DFT results

formula & symmetry & case & measured & theory & remark & result \\
\hline
cubic MgFeIr$_2$ & Fm$\bar{3}$m & - & - & r²SCAN & - & mean atomic volume 13.9 Å³/atom \\
orthorhombic RhIrSb & Pnma & (100) facet & - & r²SCAN & - & surface energy 1.19 J/m^2 \\
hexagonal CsTi$_{15}$AlSn$_4$Bi$_4$ & P$\bar{6}$m2 & - & - & r2SCAN+rVV10 & - & ρ$_{calc}$ 6.55 g/cc; ΔE vs. competing phases 58 meV/atom; cohesive energy E$_c$ 4.42 eV atom⁻¹; electronic density of states at the Fermi level N(E$_F$) 0.70 per eV per atom \\
TaNbO5 & I41md & (105) surface & - & r²SCAN & - & surface energy 1.24 J/m^2 \\
rhombohedral DyCuS$_2$ & R$\bar{3}$m & - & - & r²SCAN & - & enthalpy of formation -1.51 eV atom⁻¹ \\
monoclinic AgAl$_6$O$_9$ & P2/m & - & - & r²SCAN & - & enthalpy of formation -2.99 eV atom⁻¹ \\
tetragonal KB$_5$C & P4mm & - & - & DD-r2SCANH & - & theoretical electronic band gap 1.92 eV \\
LiPtPb & F-43m & - & - & r2SCAN+rVV10 & - & enthalpy of formation -0.35 eV atom⁻¹ \\
monoclinic ZnHfTa$_2$O$_8$ & C2/c & (010) facet, against: SiC & - & r²SCAN & - & VBM depth below vacuum (semi-local functional) 7.62 eV; semilocal electron affinity χ = E$_{vac}$ − E$_C$ 3.09 eV \\
orthorhombic Cs$_2$CdSe$_2$ & Ibam & - & - & HSE06 & - & theoretical electronic band gap 2.95 eV \\
tetragonal CsHf$_6$Te$_2$ & I4/mmm & - & - & r2SCAN+rVV10 & - & magnetic moment per atom 0.00 μ_B/atom \\
AlP & Pbca & - & AlP (F-43m): cohesive energy 4.26 eV per atom; AlP (cubic, F-43m): density 2.4 g/cm³ (300 K) & r2SCAN+rVV10 & - & ρ$_{calc}$ 2.32 g/cc; ΔE vs. competing phases 46 meV/atom; cohesive energy E$_c$ 4.34 eV atom⁻¹ \\
monoclinic LiCa$_3$GdPd$_{11}$O$_{16}$ & Cm & - & - & r2SCANh & the magnetic order is undecided & highest magnetic moment on any atom 6.90 Bohr magnetons; μ$_{0M}$ 0.22 T; energy advantage of parallel spin alignment over the best alternative arrangement 0.0 meV per magnetic atom \\
monoclinic ZnSnSbP & Cc & - & - & the study of doping limits (r2SCAN+rVV10, against HSE06's band edges) & - & n-type pinning energy below the CBM 0.27 eV; p-type pinning energy relative to the VBM -0.31 eV \\
trigonal Zr$_3$Ta$_8$C$_7$ & P$\bar{3}$m1 & dilute solid solution of copper & - & r²SCAN & - & ΔH$_{sol}$(Cu) 3.04 eV; copper solution energy E$_{sol}$ at saturation 3.04 eV; change in supercell volume due to one Cu atom -1.9 Å^3; heat of solution at saturation minus that from the element 0.00 eV \\
monoclinic Ba$_8$Bi$_8$AtCl$_{39}$ & P2 & - & - & DD-r2SCANH with r2SCAN's spin-orbit coupling & - & theoretical electronic band gap 3.28 eV \\
LiNdS2 & R-3m & - & - & r2SCAN+rVV10 & - & mean atomic volume 21.8 Å³/atom \\
orthorhombic Cu$_2$GaAlTe$_4$ & Pmn2$_1$ & - & Cu2GaAlTe4 (alloy, I-42d): band gap 1.65 eV (film, optical absorption) & r2SCAN+rVV10 & - & theoretical E$_g$ (direct) 0.76 eV \\
tetragonal Sc$_{15}$N$_{17}$ & I4mm & (100) facet & - & r2SCAN+rVV10 & - & surface energy 1.41 J/m^2 \\
monoclinic stannic oxide & C2/m & - & SnO2 (P42/mnm): band gap 3.5 eV (n-type electrode); SnO2 (tetragonal, P42/mnm): density 7 g/cm³ & HSE06 & - & theoretical E$_g$ (direct) 3.37 eV; ρ$_{calc}$ 6.55 g/cc; ΔE vs. competing phases 60 meV/atom \\
orthorhombic BaSnN$_2$ & P2$_1$2$_1$2$_1$ & - & - & r2SCAN+rVV10 & - & enthalpy of formation -0.52 eV atom⁻¹ \\
orthorhombic Sr$_2$BeSb$_2$ & Pmmn & (012) facet & - & r2SCAN+rVV10 & - & surface energy 0.64 J/m^2 \\
orthorhombic ordered In$_{0.5}$Ga$_{0.5}$N & Pna2$_1$ & - & - & r²SCAN & - & ρ$_{calc}$ 6.63 g/cc; cohesive energy E$_c$ 4.06 eV atom⁻¹ \\
moissanite-6H (silicon carbide) & - & (10$\bar{1}$2) facet & SiC (hexagonal, P63mc): mean surface energy 3 J/m² & r²SCAN & may be polar & surface energy 3.60 J/m^2 \\
monoclinic Si$_{17}$O$_6$N$_{14}$ & P2$_1$ & (001) facet & - & r²SCAN & - & surface energy 2.07 J/m^2 \\
CuAlSiSe4 & I-4 & - & - & r2SCAN+rVV10 & - & mean atomic volume 22.8 Å³/atom \\
CuBS2 & I-42d & - & - & r²SCAN & - & enthalpy of formation -0.45 eV atom⁻¹ \\
triclinic LiGd$_7$Cu$_{15}$TaO$_{32}$ & P1 & - & - & r2SCAN+U & - & ρ$_{calc}$ 7.48 g/cc; ΔE vs. competing phases 38 meV/atom \\
hexagonal AuReN$_2$ & P$\bar{6}$m2 & - & - & r²SCAN & - & enthalpy of formation -0.04 eV atom⁻¹ \\
Ba2(PO4)Br & Pbcm & - & - & DD-RSH-CAM & - & theoretical electronic band gap from the dielectric-dependent range-separated hybrid DD-RSH-CAM 7.52 eV \\
monoclinic hafnium pyroarsenate & C2/c & - & - & HSE06 & - & theoretical electronic band gap 6.17 eV \\
Nb5Ga3Al18 & Cmmm & (010) surface, slab: large & - & RPBE & - & hydrogen adsorption energy calculated with the RPBE functional 0.22 eV; nitrogen adsorption energy calculated with the RPBE functional -0.47 eV; RPBE adsorption energy of H relative to that of N 0.69 eV \\